DFT results

We ran r2SCAN on CrB-type YCo (space group Cmcm) and found that its density of states within about 0.2 eV of the Fermi energy is 0.985 states/eV per atom and its mean Fermi speed is 1.807 10⁵ m/s. When tetragonal Ga4ScTi2 (space group I4/mmm) is calculated with HSE06 (remark: doubtful: the average over energy may be far from the value at the Fermi level itself, and can even change the other way), the density of states within about 0.2 eV of the Fermi energy is 0.493 states/eV per atom. When CaIn2O4 (space group P21/m) is calculated with M05, the calculated band-gap energy is 4.40 eV. Experimentally, CaIn2O4 (orthorhombic, Pnma) has a band gap of 3.88 eV (powder, diffuse reflectance). When orthorhombic CGeHf3 (space group Cmcm) (constrained to the Hf3SiC lattice) is calculated with r2SCAN, the mean distance to the closest neighbouring atom is 2.361 Å and the Ge-site bond length averaged over the 8 nearest neighbours is 2.802 Å. We ran PBEsol on orthorhombic BeCd2MgSe2Te2 (space group Cmm2) and found that its hole effective mass (harmonic mean over directions) is 0.294 m₀, its arithmetic mean of the Voigt and Reuss shear moduli is 18.42 GPa, its Young's modulus (Voigt–Reuss–Hill average) is 49.10 GPa, its highest zone-center phonon frequency of the computed cell is 431.1 cm^-1, its ΔE_mix vs. P-42m BeMgCd2Te4 and P-42m BeMgCd2Se4 is 18.17 meV atom⁻¹ and its νH is 0.333. We ran PET-MAD-S 1.6 (machine-learned potential) on tetragonal LGSe (LiGaSe2) (space group P-4m2) and found that its elastic constant C44 is 20.94 GPa, its νH is 0.285, its speed of sound (longitudinal, polycrystalline) is 3.992 km s⁻¹, its transverse sound velocity vt of the polycrystalline aggregate is 2.190 km s⁻¹ and its ΘD (elastic) is 255.2 K. We ran HSE06 on rhombohedral HfLaP2 (space group R-3m) and found that its volume per atom is 21.9 Å^3/atom. We ran HSE12 on orthorhombic Co2Ta (space group Cmmm) and found that its density of states within about 0.2 eV of the Fermi energy is 0.230 states/eV per atom. We ran PBEsol on tetragonal AgCuGe2Sr (space group I-4m2) and found that its volume per atom is 19.5 Å^3/atom. We ran HSE06 on tetragonal ordered Mg0.2Cd0.8Se (space group I-4m2) and found that its calculated minimum vertical band gap is 1.817 eV. When Rh2In2Sn (space group P-3m1) (+3% biaxial strain in the (0001) plane) is calculated with HSEsol, the lowest q = 0 optical phonon frequency ν_opt (minus sign if imaginary) is 98.06 cm^-1. When trigonal As2BaCu2Sr (space group P-3m1) is calculated with r2SCAN, the elastic constant C33 is 92.15 GPa, the elastic constant C44 is 37.18 GPa, the νH is 0.221, the speed of sound (longitudinal, polycrystalline) is 4.447 km s⁻¹, the transverse sound velocity vt of the polycrystalline aggregate is 2.661 km s⁻¹ and the ΘD (elastic) is 305.3 K.